Sr2CuO3 (Immm): theory against experiment

Band gap
- calculated, r²SCAN: 0.00 eV
- calculated, optB86b-vdW: 0.00 eV
- calculated, BLYP: 0.00 eV
- calculated, GGA-PBE: 0.00 eV
- calculated, EV93: 0.00 eV
- calculated, GGA-PBEsol: 0.00 eV
- calculated, HSE: 0.00 eV
- calculated, r2SCANh: 2.59 eV
- calculated, HSE12: 0.00 eV
- calculated, DFT-LDA: 0.00 eV
- calculated, vdW-DF-C09: 0.00 eV
- calculated, RPBE+U: 0.00 eV
- calculated, AM05: 0.00 eV
- calculated, rev-vdW-DF2: 0.00 eV
- measured: 1.5 eV (single-chain cuprate)

Debye temperature
- calculated, GGA-PBEsol: 448.5 K
- calculated, PET-OMAD-S (machine-learned potential): 437.4 K
- calculated, r²SCAN: 452 K
- measured: 448 K (orthorhombic chain cuprate, calorimetric, specific heat)
- measured: 424 K (calorimetric, relaxation calorimetry)
- measured: 470.8 K (calorimetric, relaxation calorimetry)
- measured: 441 K (calorimetric, relaxation calorimetry)

Volume
- calculated, SevenNet-0 (machine-learned potential): 14.91 Å³/atom
- calculated, rev-vdW-DF2: 14.52 Å³/atom
- calculated, r2SCAN+U+rVV10: 14.32 Å³/atom
- calculated, HISS: 14.31 Å³/atom
- calculated, r²SCAN: 14.47 Å³/atom
- calculated, HSE: 14.48 Å³/atom
- calculated, CHGNet 0.3.0 (machine-learned potential): 14.88 Å³/atom
- calculated, vdW-DF-cx: 14.31 Å³/atom
- calculated, DFT-LDA: 13.77 Å³/atom
- calculated, GGA-PBEsol: 14.19 Å³/atom
- calculated, rMS-RPBEl: 15.13 Å³/atom
- calculated, BEEF-vdW: 15.2 Å³/atom
- calculated, GGA-PBE: 14.95 Å³/atom
- calculated, PET-MAD-S 1.6 (machine-learned potential): 14.46 Å³/atom
- measured: 14.54 Å³/atom (diffraction)